Simulation summary

orthorhombic YAlO₃ was studied in vdW-DF3-opt2, where its cell parameter a equals 5.335 angstrom, its b-axis length equals 7.394 angstrom and its c-axis lattice parameter equals 5.188 angstrom. In the lab, YAlO3 (Pnma) shows a = 5.32 Å (powder XRD, on the paper's own axes).
Within PBE0, PbVO2(SeO3)F [Pbca] is found to have a cell parameter a of 8.223 angstrom, a b-axis length of 13.131 angstrom and a c-axis lattice parameter of 9.928 angstrom. Measurements on PbVO2(SeO3)F (Pbca) find a = 8.147, b = 13.026, c = 9.812 Å (293 K, diffraction, on the paper's own axes).
antifluorite Rb₂O was studied in vdW-DF3-opt2, where its cell parameter a equals 6.720 angstrom. Measurements on it find a = 6.74 Å (fluorite, X-ray diffraction).
Within BEEF-vdW, tetragonal Mn2B [I4/mcm] is found to have a cell parameter a of 5.087 angstrom and a c-axis lattice parameter of 4.186 angstrom. Experiment gives Mn2B (I4/mcm) a = 5.148, c = 4.208 Å (CuAl2 type, X-ray diffraction).
Co₂MnGe [Fm3̄m] was studied in MS2, where its cell parameter a equals 5.670 angstrom. Measurements on it find a = 5.745 Å (Cu2MnAl type).
Within HSE06 hybrid DFT, wurtzite ZnO [P63mc] is found to have a cell parameter a of 3.253 angstrom and a c-axis lattice parameter of 5.225 angstrom. In the lab, it shows a = 3.249, c = 5.207 Å (wurtzite, 298 K, natural zincite).
Within DFT (PBEsol), tetragonal GdC₂ is found to have a cell parameter a of 3.670 angstrom and a c-axis lattice parameter of 6.214 angstrom. Experimentally, it has a = 3.718, c = 6.275 Å (α, tetragonal CaC2 type).
Within r2SCAN-L, orthorhombic Mo₂C is found to have a cell parameter a of 4.740 angstrom, a b-axis length of 6.071 angstrom and a c-axis lattice parameter of 5.222 angstrom. When it is measured, a = 4.737, b = 6.032, c = 5.202 Å (powder XRD, on the paper's own axes).
Ag₇PbP₃S₁₂ [P2₁/c] was studied in HSEsol (remark: it relaxed far from the starting structure), where its cell parameter a equals 10.738 angstrom, its b-axis length equals 9.918 angstrom, its c-axis lattice parameter equals 21.166 angstrom and its β angle equals 119.05 °.
alpha-Ca was studied in revPBE+D3, where its cell parameter a equals 5.438 angstrom. In the lab, it shows a = 5.56 Å (α, fcc, 298 K).
kyawthuite (BiSbO₄) was studied in HSEsol, where its cell parameter a equals 11.939 angstrom, its b-axis length equals 4.870 angstrom, its c-axis lattice parameter equals 5.449 angstrom and its β angle equals 105.01 °. As measured, BiSbO4 (C2/c) has b = 4.878 Å (single crystal, single-crystal XRD, on the paper's own axes).
Within SCAN, CuSiO₃·H₂O [R3̄] is found to have a cell parameter a of 14.546 angstrom and a c-axis lattice parameter of 7.726 angstrom. As measured, it has a = 14.61, c = 7.8 Å (dioptase (phenacite type)).
o-SiP was studied in r2SCANh, where its cell parameter a equals 3.518 angstrom, its b-axis length equals 20.501 angstrom and its c-axis lattice parameter equals 14.521 angstrom. In the lab, it shows a = 3.526, b = 20.563, c = 13.666 Å (293 K, diffraction, on the paper's own axes).
Pd₂Al [Pnma] was studied in vdW-DF2, where its cell parameter a equals 5.858 angstrom, its b-axis length equals 4.128 angstrom and its c-axis lattice parameter equals 7.986 angstrom.
Within SCAN, NH₄Cl [P4̄3m] is found to have a cell parameter a of 3.811 angstrom.
Within r2SCAN meta-GGA, rock-salt NaF [Fm3̄m] is found to have a cell parameter a of 4.613 angstrom. In experiments on it, a = 4.623 Å (rocksalt).
Within optB86b-vdW, delafossite CuGaO₂ [R3̄m] is found to have a cell parameter a of 2.992 angstrom and a c-axis lattice parameter of 17.263 angstrom. In the lab, it shows a = 2.977, c = 17.171 Å (delafossite).
Within B3LYP, Pb5Ge3O11 [P3] is found to have a cell parameter a of 10.522 angstrom and a c-axis lattice parameter of 11.021 angstrom. As measured, it has a = 10.229, c = 10.663 Å (298 K, diffraction).
A15 Zr₃Au was studied in HSE06+D3, where its cell parameter a equals 5.404 angstrom. In experiments on it, a = 5.486 Å (diffraction).
BaGa₄Se₇ [Pc] was studied in r2SCAN meta-GGA, where its cell parameter a equals 7.688 angstrom, its b-axis length equals 6.584 angstrom, its c-axis lattice parameter equals 14.867 angstrom and its β angle equals 120.92 °. In experiments on it, a = 7.625, b = 6.511, c = 14.702 Å (X-ray diffraction, on the paper's own axes).
Within MS2, Bi₂MnTe₄ [R3̄m] is found to have a cell parameter a of 4.286 angstrom and a c-axis lattice parameter of 41.219 angstrom. Measurements on Bi2MnTe4 (R-3m) find a = 4.314, c = 40.741 Å.
Within DFT-LDA, senarmontite (Sb₂O₃) is found to have a cell parameter a of 10.839 angstrom. Experiment gives Sb2O3 (Fd-3m) a = 11.16 Å (D6_1 (cubic), diffraction).
Within vdW-DF2, Tl₃VS₄ [I4̄3m] is found to have a cell parameter a of 7.889 angstrom. Experiment gives it a = 7.497 Å (cubic).
Within vdW-DF2, c-Zr3N4 [I-43d] is found to have a cell parameter a of 6.978 angstrom. In the lab, Zr3N4 (I-43d) shows a = 6.74 Å (diffraction).